{"compound": "YMg3Ru", "space_group": "P21/m", "method": "r²SCAN", "remark": "elastically unstable", "44 component of the elastic stiffness tensor in Voigt notation [GPa]": -1.5, "55 component of the elastic stiffness tensor in Voigt notation [GPa]": 9.9, "66 component of the elastic stiffness tensor in Voigt notation [GPa]": 29.7, "15 component of the elastic stiffness tensor in Voigt notation [GPa]": 11.8, "25 component of the elastic stiffness tensor in Voigt notation [GPa]": -0.8, "35 component of the elastic stiffness tensor in Voigt notation [GPa]": -5.4}
{"compound": "Th₅GeSb₄", "space_group": "#87", "method": "r²SCAN+rVV10", "shortest Th–Ge bond length [angstrom]": 3.00, "shortest Th–Sb bond length [angstrom]": 3.16}
{"compound": "Al₂Zn₅Ag", "space_group": "#55", "method": "r²SCAN", "ωp [eV]": 9.33, "Fermi velocity vF (rms) [×10⁵ m/s]": 13.1, "λ × ρ0 [×10⁻¹⁶ Ω m²]": 7.75, "lowest Drude plasma frequency [eV]": 7.99, "ωp,max [eV]": 10.17, "ρ0λ along the best axis [×10⁻¹⁶ Ω m²]": 6.84}
{"compound": "CoSO₄ (cobalt sulphate)", "space_group": "#82", "experiment": "CoSO4 (Pnma): volume 11.45 Å³/atom (diffraction)", "method": "r²SCAN+U", "V/N [Å3/atom]": 15.3}
{"compound": "GaY₅Se₄", "space_group": "#87", "method": "r²SCAN", "formation enthalpy [eV per atom]": -1.83}
{"compound": "ZnAuF6", "space_group": "P21/c", "method": "r²SCAN", "average Bader volume of Zn [Å3]": 8.5, "average Bader volume of Au [Å3]": 13.2, "average Bader volume of F [Å3]": 14.1}
{"compound": "NiBa₃Ge₂O₈", "space_group": "#164", "method": "r²SCAN+U", "relative change in magnetic moment per unit volumetric strain, (dM/M)/(dV/V)": -0.01, "bulk modulus [GPa]": 97.5}
{"compound": "KBN2H6", "space_group": "P21", "method": "r²SCAN+rVV10", "incompressibility [GPa]": 18}
{"compound": "V8C3N2", "space_group": "C2/m", "method": "r²SCAN", "perceptual lightness L*": 80, "CIE a*": -2, "colour coordinate b*": 3, "chroma C*": 4}
{"compound": "NpSrLi₂Se₄", "space_group": "#10", "method": "r²SCAN", "electron density-of-states effective mass [m_0]": 6.3, "effective DOS Nc (T = 300 K) [per cm³]": 4e+20, "energy separation to the next conduction band of the same spin [eV]": 0.00, "hole effective mass [m_0]": 1.5, "mdh* [m_0]": 2.5, "valence-band effective DOS at 300 K [per cm³]": 9.8e+19}
{"compound": "FeSb3", "space_group": "Im-3", "method": "r²SCAN", "Fe 3d electron count per atom (filled states)": 6.9, "DOS-weighted average of E − EF over occupied Fe 3d states [eV]": -1.88, "Sb 5s electron count per atom (filled states)": 1.7, "DOS-weighted average of E − EF over occupied Sb 5s states [eV]": -9.21, "Sb 5p electron count per atom (filled states)": 3.3, "DOS-weighted average of E − EF over occupied Sb 5p states [eV]": -2.94}
{"compound": "HfCo₂Ge", "space_group": "#225", "method": "r²SCAN", "λ_dip (reflectance) [nm]": 440, "dip reflectivity R_dip [%]": 43}
{"compound": "Nd₂PrNa₃Te₆", "space_group": "#12", "method": "r²SCAN+rVV10", "me* along b [m_0]": 0.39, "me* along a [m_0]": 0.39, "electron effective mass perpendicular to the ab plane [m_0]": 0.55}
{"compound": "CuIrTi₂", "space_group": "#123", "method": "r²SCAN", "Fermi-level DOS projected onto Ti 3d orbitals (per eV per Ti atom)": 1.16, "Fermi-level DOS projected onto Ir 5d orbitals (per eV per Ir atom)": 0.18, "Fermi-level DOS projected onto Cu 3d orbitals (per eV per Cu atom)": 0.27}
{"compound": "Au₂Pd₂Hf", "space_group": "#12", "method": "r²SCAN", "11 component of the elastic stiffness tensor in Voigt notation [GPa]": 242, "12 component of the elastic stiffness tensor in Voigt notation [GPa]": 155, "13 component of the elastic stiffness tensor in Voigt notation [GPa]": 124, "22 component of the elastic stiffness tensor in Voigt notation [GPa]": 233, "23 component of the elastic stiffness tensor in Voigt notation [GPa]": 157, "33 component of the elastic stiffness tensor in Voigt notation [GPa]": 237}
{"compound": "MnMo₄Ta₅", "space_group": "#123", "method": "r²SCAN", "absorption cross section per particle volume (C_abs/V) for a small sphere immersed in water, 400 to 700 nm [μm²/μm³]": 12, "absorption cross section per particle volume (C_abs/V) for a small sphere immersed in water, 700 to 1350 nm [μm²/μm³]": 4.6}